Compound	Symmetry	Case	experiment	Theory	Remark	Net magnetic moment [μB/atom]
Pt2NiZn	I4/mmm	(100) surface, 3.9 Å film	-	PBEsol	-	0.00
monoclinic BaCuCrTe3(010) surface	P21/m	8.4 Å thick film	-	PBEsol	-	0.50
monoclinic Fe2Ir(100) surface	C2/m	4.2 Å thick film	-	HISS	-	2.59
Fe3As	P63/mmc	(0001) surface, 8.4 Å film	-	HSE03	-	2.31
trigonal Co3PdNi2(11-20) surface	P3m1	3.8 Å thick film	-	HSE06	-	1.42
trigonal Rh2Co3Ni(11-20) surface	P3m1	7.7 Å thick film	-	rev-vdW-DF2	-	1.08
tetragonal CoCu3Al5	I-4m2	-	-	PBEsol	-	0.09
rhombohedral PtNi3(10-10) surface	R-3m	6.0 Å thick film	-	BEEF-vdW	-	0.64
TiNiO3	R3c	-	TiNiO3 (R-3): saturation moment per atom 0.446 μB (in a saturating field, 1.5 K, pulsed-field magnetisation)	HSE06	not the ground state	0.40
epsilon′-FeH(11-20) surface	-	3.9 Å thick film	-	HISS	doubtful: the cells may be in different spin or electronic states, so their differences needn't come from the stated change	1.46
cubic PuGe3(111) surface	Pm-3m	4.8 Å thick film	-	PBEsol	not the ground state	1.40
monoclinic RbFeS2	C2/c	-	-	r2SCAN	-	0.75
CoAgCu4	P4mm	(110) surface, 5.5 Å film	-	HSE06	-	0.35
orthorhombic Ni10Au2In3Co	Pmmm	-	-	HSE06	-	0.53
perovskite NdScO3	-	-	-	SCAN+rVV10	-	0.60
tetragonal Zr4MnRh3(110) surface	P4/mmm	6.8 Å thick film	-	HSE06	-	0.34
rhombohedral Fe4Ni3	R3m	-	-	PBEsol	-	1.66
Fe4Zn3	-	(001) slab, thickness ≈ 10 Å, indexed as {100} in the underlying cubic cell, Ag substituted for the outermost Zn	-	r2SCAN	-	1.56
TaNb4Fe	C2/m	-	-	r2SCAN+rVV10	-	0.07
cubic ScZrRuFe(110) surface	F-43m	4.5 Å thick film	-	HSE06	-	0.47
tetragonal Pt3Ni5(110) surface	P4/mmm	7.5 Å thick film	-	HSE06	-	0.80
B19 TiAu	Pmma	-	-	PBEsol+SOC	-	0.44
LiNbFeSn	F-43m	(110) surface, 8.6 Å film	-	PBEsol	-	0.25
monoclinic Ca2MnBr6	C2/m	-	-	HSE12s	-	0.56
tetragonal Cs2RhF4Cl2(100) surface	I4/mmm	3.5 Å thick film	-	WC	-	0.11
hexagonal UPt3	-	-	-	HISS	-	0.45
tetragonal VCr2(001) surface	I4/mmm	4.3 Å thick film	-	r2SCAN	doubtful	2.06
trigonal SrIrRhO6	P312	-	-	rev-vdW-DF2	-	0.20
Pt5Ni4Cu	P4/mmm	(110) surface, 3.8 Å film	-	LDA	-	0.43
tetragonal MoCr3Rh4	I4/mmm	-	-	PBEsol+SOC	not the ground state	0.07
NaSmSe2	R-3m	(11-20) surface, 6.3 Å film	-	PBEsol	-	1.25
UBiTe	P4/nmm	-	saturation moment per atom 0.7333 μB (single crystal, along c, 2 K, VSM magnetisation against field)	LDA	-	0.86